First-principles data

| compound | space group | system | theory | remark | average volume per atom [A^3/atom] | experiment |
|---|---|---|---|---|---|---|
| trigonal HgO (mercury(II) oxide) | P3_221 | - | vdW-DF-cx | - | 16.5 | HgO (Imm2): volume 16.13 Å³/atom (diffraction) |
| rhombohedral HfCoNiSi3 | R3m | - | PET-OMAD-S (machine-learned potential) | - | 14.3 | - |
| In2GeSTe2 | P3m1 | - | LDA | doubtful: it relaxed to a cell whose proportions differ from the given one's by over 8% | 24.7 | - |
| η-manganese(II) nitride | - | - | PET-OMat-S (machine-learned potential) | - | 9.7 | - |
| CsRbH2Br4 | I422 | - | PBEsol | - | 31.9 | - |
| CsK2TlCl4 | P2/m | +1.6% biaxial strain in the (001) plane | PBEsol | - | 33.7 | - |
| tetragonal MgZnO2 | P4/mmm | uniaxial strain ε = -0.5% along [110] | rigid-ion Morse (force field) | - | 9.3 | - |
| B19 MoPt | - | - | MS-PBEl | - | 14.9 | - |
| Sr4AgAu3Bi4 | Cm | - | r2SCAN | - | 30.0 | - |
| NbWSSe3 | P3m1 | +1.6% biaxial strain in the (0001) plane | BEEF-vdW | - | 22.9 | - |
| trigonal WMoAl10 | P312 | - | EAM (force field) | - | 17.0 | - |
| monoclinic Tl2Pb2S3 | C2/m | (001) biaxial strain, ε = +1% | r2SCAN+rVV10 | - | 28.1 | - |
| tetragonal Sr2Au2NiO2Se2 | I4/mmm | - | PET-OMat-S (machine-learned potential) | - | 18.4 | - |
| orthorhombic YCo2GeAs | Fmm2 | - | HSE06 | - | 15.7 | - |
| trigonal HgBe2SSe2 | P3m1 | - | MS-B86bl | - | 20.0 | - |
| monoclinic Fe9Ge | C2/m | P = 20 GPa | PBEsol | - | 10.2 | - |